Computed values

* RbMnBr3 (P63/mmc): SevenNet-l3i5 (machine-learned potential) (remark: not the ground state) volume 33.2 A^3/atom [measured: volume = 31.43 Å³/atom (diffraction)]
* Ta2O5 (Cmmm), Rh substituting for Ta, 1 in 12: mTASK calculated largest energy gap near the Fermi level 1.213 eV, calculated HOMO-LUMO gap 1.213 eV [measured: undoped Ta2O5 (phase not stated): band gap = 4.2 eV (300 K)]